DFT results

(001) Pd<sub>4</sub>Se surface in P-42<sub>1</sub>c, t<sub>film</sub> = 11.3 Å
functional: DFT (r2SCAN)
mean NN distance: 2.457 Å
film thickness (nucleus to nucleus): 9.852 Å
minimum nearest-neighbour distance: 2.425 Å

PtS<sub>2</sub> in P-3m1, 2D form, 1 monolayer
functional: DFT-PBE
E<sub>vac</sub> − E<sub>VBM</sub>: 6.36 eV

O<sub>6</sub>Sr<sub>2</sub>TiZr in P4/mmm
functional: rigid-ion Morse (force field)
V/N: 13.2 Å3/atom

RuIr, (110) film, about 8 Å thick ({100} on the underlying cubic axes), with Ag for the outermost Ir
functional: DFT-PBE
D(E) averaged from about 0.2 eV below to about 0.2 eV above E<sub>F</sub>: 1.218 states/eV per atom

(110) Al<sub>2</sub>IrRh surface in P4/mmm, t<sub>film</sub> = 8.4 Å
functional: optB88-vdW
work function Φ: 5.26 eV

RbBSe3 in P21/c, (010) surface, 18.4 Å film
functional: DFT-PBE
electron affinity (EA): 2.10 eV

bcc Fe in Im-3m, Ag substitutional, 1 of 32 replaced
functional: TPSS
remark: doubtful: it includes the strain energy of another functional's geometry
substitutional energy: 1.60 eV

Li3Au in Fm-3m, (110) surface, 6.6 Å film
functional: DFT-PBE
remark: doubtful: it includes the strain energy of another functional's geometry
surface energy: 0.67 J m⁻²

ordered CdS<sub>0.6</sub>Se<sub>0.4</sub> in Cm, Te substituting for Se (site 1 of 2), 1 of 6 replaced
functional: DFT-PBEsol
calculated largest gap near E<sub>F</sub>: 0.372 eV
calculated HOMO-LUMO gap: 0.372 eV

(110) ordered K<sub>0.5</sub>Rb<sub>0.5</sub>Au surface in Fm-3m, t<sub>film</sub> = 5.8 Å
functional: r²SCAN+rVV10
remark: doubtful: it includes the strain energy of another functional's geometry
surface energy: 0.28 J m⁻²

Sn3GeSi2N8 in Pm, C substituting for N (site 2 of 8), 6.25% C
functional: DFT-PBE
net magnetic moment of the simulation cell (spin only): 1 μB
maximum atom-resolved spin moment: 0.910 μB

2H-AlAuO<sub>2</sub>, Cd substituting for Al, 1 of 8 replaced
functional: PBE+rVV10L
calculated largest gap near E<sub>F</sub>: 0.668 eV
calculated HOMO-LUMO gap: 0.000 eV

(010) ordered Hf<sub>0.5</sub>Zr<sub>0.5</sub>O<sub>2</sub> surface in Pmmn, t<sub>film</sub> = 7.2 Å
functional: DFT (r2SCAN)
E<sub>vac</sub> − E<sub>VBM</sub>: 6.25 eV

(110) L10 FePt surface in P4/mmm, t<sub>film</sub> = 9.5 Å
functional: DFT (LDA)
total magnetic moment per atom: 1.62 μB per atom

(10-10) CoGe<sub>2</sub> surface in P-3m1, t<sub>film</sub> = 13.1 Å
functional: DFT-PBE
calculated energy band gap: 0.00 eV
lab value: bulk CoGe2 (phase not stated): band gap = 0 eV (metallic, no gap)

MgNb<sub>2</sub>O<sub>9</sub>Pb<sub>2</sub>Sr in P-3m1
functional: DFT-PBE
D<sub>calc</sub>: 7.065 g/cm³
mean NN distance: 2.130 Å
lattice constant a: 5.733 Å
lattice constant c: 7.071 Å
average nearest-neighbor distance around Sr (CN = 12): 2.842 Å
average nearest-neighbor distance around Pb (CN = 12): 2.892 Å

galena (PbS) in Fm-3m, (110) surface, 12.5 Å film
functional: hybrid DFT (HSE06)
calculated minimum direct energy gap: 1.601 eV
lab value: bulk PbS (rocksalt, Fm-3m): smallest direct gap = 0.41 eV (300 K, direct)

(11-20) CGe<sub>2</sub>Pb surface in P-6m2, t<sub>film</sub> = 9.8 Å
functional: DFT-PBE
D(E) averaged from about 0.2 eV below to about 0.2 eV above E<sub>F</sub>: 0.262 states/eV per atom

C<sub>2</sub>MoTa in P-6m2
functional: DFT-PBEsol
D(E) averaged from about 0.4 eV below to about 0.4 eV above E<sub>F</sub>: 0.503 states/eV per atom

ordered Ga<sub>0.2</sub>Al<sub>0.8</sub>N in R3m, Sn substituting for Ga, 1 of 4 replaced
functional: PET-OMat-S (machine-learned potential)
substitutional energy: 2.10 eV

AlGaO<sub>3</sub> in R-3
functional: HSE06+D3(BJ)
calculated energy band gap: 5.62 eV
lab value: AlGaO3 (alloy, R-3c): band gap = 6.45 eV (film, XPS energy-loss onset)

AlInN<sub>4</sub>ScY in P2/m
functional: PET-OMat-S+D3(BJ) (machine-learned potential)
Voigt–Reuss–Hill shear modulus: 109.0 GPa
polycrystalline Young's modulus (Hill): 273.8 GPa
frequency of the highest optical mode at Γ in the computed cell: 618.6 1/cm
ν (Hill average): 0.256
longitudinal wave velocity of the polycrystalline aggregate: 7.477 km s⁻¹
transverse acoustic velocity v<sub>T</sub> in polycrystalline form: 4.281 km s⁻¹

SnGe4 in C2/m
functional: DFT-PBEsol
V/N: 25.1 Å3/atom

(11-20) AgClLi<sub>3</sub>P surface in R3m, t<sub>film</sub> = 7.1 Å
functional: HSE06@PBE
calculated minimum direct energy gap: 2.637 eV

Mo<sub>3</sub>ReTe<sub>8</sub> in Pmm2
functional: optB86b-vdW
remark: doubtful: it includes the strain energy of another functional's geometry
E<sub>form</sub>: -0.15 eV/atom

Fe4Ni in I4/mmm, (001) surface, 7.1 Å film
functional: PET-OMat-S (machine-learned potential)
surface energy: 2.56 J m⁻²

Al<sub>2</sub>AsIn<sub>6</sub>N<sub>7</sub> in Cm, Pb substituting for In (site 5 of 6), 1 of 12 replaced
functional: DFT (r2SCAN)
D(E) averaged from about 0.4 eV below to about 0.4 eV above E<sub>F</sub>: 0.109 states/eV per atom

BiSbSe<sub>3</sub> in R3m
functional: SevenNet-l3i5+D3(BJ) (machine-learned potential)
remark: without LO-TO splitting
top zone-centre optical mode: 189 1/cm

GeO<sub>6</sub>Si<sub>2</sub> in C2, neutral Ge-site vacancy, 36-atom simulation cell
functional: revTPSS
net magnetic moment of the simulation cell (spin only): 4 μB
maximum atom-resolved spin moment: 0.742 μB

(010) AuCu<sub>3</sub>Sn<sub>4</sub> surface in C2/m, t<sub>film</sub> = 6.4 Å
functional: DFT-PBE
D(E) averaged from about 0.2 eV below to about 0.2 eV above E<sub>F</sub>: 0.529 states/eV per atom

MoSSe<sub>3</sub>Ti in P3m1, neutral Se-site vacancy (site 5 of 6), 36-atom cell, μ<sub>i</sub> = μ<sub>i</sub>(pure element)
functional: vdW-DF-cx
remark: doubtful: it includes the strain energy of another functional's geometry
energy of formation: 3.23 eV

ReO3-type AlF<sub>3</sub>, neutral O interstitial, 32-atom simulation cell
functional: BLYP+D3(BJ)
calculated largest gap near E<sub>F</sub>: 3.321 eV
calculated HOMO-LUMO gap: 3.321 eV
lab value: undoped AlF3 (R-3c): band gap = 11.0 eV (approximate value)